Benchmark for ScAg2Al (Fm-3m)

Lattice constant a
- calculated, PBEsol: 6.511 Å
- calculated, PBE: 6.61 Å
- lab: 6.564 Å (diffraction)

Volume
- calculated, PBE: 18.04 Å³/atom
- calculated, MACE-MPA-0 (machine-learned potential): 18.05 Å³/atom
- calculated, LAK: 18.68 Å³/atom
- calculated, PET-OMAD-S (machine-learned potential): 17.23 Å³/atom
- calculated, revTPSS: 17.37 Å³/atom
- calculated, WC: 17.32 Å³/atom
- calculated, PET-OMat-S (machine-learned potential): 17.99 Å³/atom
- calculated, PET-MAD-S 1.6 (machine-learned potential): 17.67 Å³/atom
- calculated, PBEsol: 17.24 Å³/atom
- calculated, LDA: 16.68 Å³/atom
- calculated, r²SCAN: 17.64 Å³/atom
- calculated, r²SCAN+rVV10: 17.43 Å³/atom
- lab: 17.68 Å³/atom (diffraction)